Simulation summary

Within PBEsol, Mg5Au3 (space group Cmmm, No. 65) is found to have a cell volume per atom of 18.1 Å³/atom.
Within PBEsol, DyRu2Si2 (space group I4/mmm, No. 139) is found to have a cell volume per atom of 16.3 Å³/atom. When it is measured, the volume is 16.04 Å³/atom (diffraction).
Within SevenNet-0 (machine-learned potential), LaMnSi2 (space group Cmcm, No. 63) is found to have a cell volume per atom of 18.6 Å³/atom. In the lab, it shows a volume of 18.86 Å³/atom (293 K, diffraction).
Within r2SCAN, Ag4Ga4S6TeSe (space group P1) is found to have a cell volume per atom of 22.9 Å³/atom.
Within PBEsol, Hf4Pt3Au (space group Pm, No. 6) is found to have a cell volume per atom of 18.6 Å³/atom.
In3VO7 (space group R3m) (-2% biaxial strain in the (0001) plane) was studied in PBEsol, where its cell volume per atom equals 14.4 Å³/atom.
Within MACE-MPA-0 (machine-learned potential), Nb3Au4 (space group I4/mmm, No. 139) is found to have a cell volume per atom of 17.9 Å³/atom.
Within PET-OMat-S (machine-learned potential), MgZn3STe3 (space group Amm2) is found to have a cell volume per atom of 28.3 Å³/atom.
CoPtNiSi6 (space group P3m1, No. 156) was studied in MACE-MPA-0 (machine-learned potential), where its cell volume per atom equals 14.2 Å³/atom.
Within SevenNet-0 (machine-learned potential), CdO (space group P42/mmc, No. 131) is found to have a cell volume per atom of 16.6 Å³/atom. Measurements on CdO (Fm-3m) find a volume of 12.94 Å³/atom (diffraction).
Within r2SCAN, Zn2Si2PSb2As (space group P1, No. 1) (P1 order with 67% unlike pairs) is found to have a cell volume per atom of 23.6 Å³/atom.
Ti2MnIr2PdAl2 (space group P-4m2, No. 115) (+2.4% biaxial strain in the (001) plane) was studied in MACE-MPA-0 (machine-learned potential), where its cell volume per atom equals 14.4 Å³/atom.